Calculated properties

According to SevenNet-l3i5 (machine-learned potential), SnGe2Si3N8 [C2] (biaxial ε_∥ = -2%, (001) plane) has an elastic strain energy of 11.61 meV atom⁻¹ and a direction-averaged in-plane stress σ_ip (positive for tension) of -8.373 GPa. At the PBE+D3(BJ) level, CuGaBr4 [C2/m] (remark: doubtful) shows an electron effective mass m* of 0.45 mₑ. At the PBE level, Pt2ZnAg [P4/mmm] (remark: doubtful) shows a mean carrier speed at the Fermi energy of 5.445 10⁵ m/s. At the PBE+D3(BJ) level, 1T-tin diselenide [P-3m1] (biaxial ε_∥ = -1%, (0001) plane) shows an atomic volume of 25 Å^3/atom. Experiment gives unstrained SnSe2 (P-3m1) a volume of 25.64 Å³/atom (diffraction). According to PBE+U, EuCo4C [P6/mmm] has a cell length a of 5.141 angstrom and a unit-cell parameter c of 6.598 angstrom. According to PET-MAD-S 1.6 (machine-learned potential), L21 LuCu2In (applied [110]–[001] shear of +0.75%) has an elastic strain energy of 0.169 meV atom⁻¹ and a shearing stress (τ) of 0.433 GPa. At the r2SCAN level, InAuAlAs3 [Cm] shows a density of 6.217 g cm⁻³, a mean nearest-neighbour (NN) spacing of 2.495 angstrom, a cell length a of 13.92 angstrom, a lattice parameter b of 4.155 angstrom, a unit-cell parameter c of 5.653 angstrom and a cell angle beta (conventional cell) of 113.0 degrees. At the PBEsol level, CoIn3 [P42/mnm] (biaxial ε_∥ = -0.75%, (001) plane) shows an ε_zz (z normal to the (001) plane) of 0.742 %. According to rev-vdW-DF2, Hf2Si3C3Sn2 [R3m] has a formation energy from the elements of 0.4 eV atom⁻¹. According to Stillinger-Weber (force field), HgZn2Te3 [P63mc] has an incompressibility of 49 GPa. According to MACE-MPA-0 (machine-learned potential), Mn2Al2PbSi [P4mm] has an incompressibility of 80 GPa. According to MACE-MPA-0+D3(BJ) (machine-learned potential), lead metastannate [Cmcm] (in the PbGeO3 lattice) has an incompressibility of 202 GPa. According to rev-vdW-DF2, Cr4OS3I4 [Pmm2] has a maximum local spin moment of 3.000 Bohr magnetons. According to PET-OMat-S (machine-learned potential), Hf2ZrNbO8 [Amm2] (under uniaxial strain of +0.75% in the [100] direction) has an atomic volume of 11 Å^3/atom. At the rev-vdW-DF2 level, Mo4S5Se3 [P3m1] (biaxial ε_∥ = +2%, (0001) plane) shows an elastic strain energy of 10.55 meV atom⁻¹ and a direction-averaged in-plane stress σ_ip (positive for tension) of 4.512 GPa. According to PBE+D3(BJ), TiSnS4 [P-3m1] has a cell length a of 3.531 angstrom, a unit-cell parameter c of 11.35 angstrom, a density of 3.994 g cm⁻³, a mean nearest-neighbour (NN) spacing of 2.497 angstrom, a smallest first-neighbour distance of titanium of 2.449 angstrom and a first-shell Ti bond distance (max.) of 2.449 angstrom. At the PBE level, Zr2GeO6 [Immm] (remark: doubtful: it includes the strain energy of another functional's geometry) shows a formation energy from the elements of -2.5 eV atom⁻¹. At the RPBE level, TiGeO4 [Cmmm] (at 5 GPa) shows a theoretical minimum direct energy gap of 1.386 eV. At the PET-OMAD-S (machine-learned potential) level, Mg3CdO4 [Pm-3m] (biaxial ε_∥ = +1%, (001) plane) shows an atomic volume of 11 Å^3/atom. At the PBEsol level, MnFe2 [P-3m1] (-3% biaxial strain in the (0001) plane, other dimensions held) shows a density of electronic states g(E) within roughly 0.2 eV on either side of the Fermi level of 1.153 states/eV per atom, a spin polarisation near the Fermi level of 45.81 %, a maximum local spin moment of 1.995 Bohr magnetons and a direction-averaged in-plane stress σ_ip (positive for tension) of -21.71 GPa. According to r2SCAN, Ge3C [P63mc] has a lowest zone-centre optic mode frequency (negative when imaginary) of 56.40 cm-1. At the PBEsol level, MgZnSe2 [P3m1] (under uniaxial strain of +0.75% in the [0001] direction) shows a mean lateral strain ε_lat of -0.217 %. At the SevenNet-0 (machine-learned potential) level, Fe2OSeI2 [P4mm] shows an atomic volume of 23 Å^3/atom. At the HSE06@PBE level, Cs2SnBr3I3 [R3m] shows a theoretical band gap of 1.4 eV. In experiments on Cs2SnBr3I3 (cubic, Fm-3m), the band gap is 1.43 eV. At the HSE06@PBE level, hexagonal yttrium orthoaluminate [P63/mmc] shows a theoretical band gap of 5.4 eV. At the r2SCAN level, AlAg [R-3m] shows a density of electronic states g(E) within roughly 0.2 eV on either side of the Fermi level of 0.309 states/eV per atom and an energy relative to the P4/mmm phase of -16.44 meV atom⁻¹. According to LDA, MgBe2As2 [P-3m1] (in the MgBe2P2 lattice) has a mean nearest-neighbour (NN) spacing of 2.284 angstrom and an average As-site bond length (4 nearest neighbors) of 2.209 angstrom. According to PET-MAD-S 1.6 (machine-learned potential), In3P2Sb [C222] has an incompressibility of 56 GPa. At the MS2 level, RuNiGeSi [Pmn21] shows a theoretical band gap of 0.0 eV. At the MEAM (force field) level, iron [Fm-3m] shows an atomic volume of 12 Å^3/atom. Measurements on Fe (Im-3m) find a volume of 11.73 Å³/atom (diffraction). According to PBE, strontium nitride chloride [R-3m] has a static k value of 16. According to PBE+U, Ir3CoO6 [Cmmm] has an atomic volume of 12 Å^3/atom.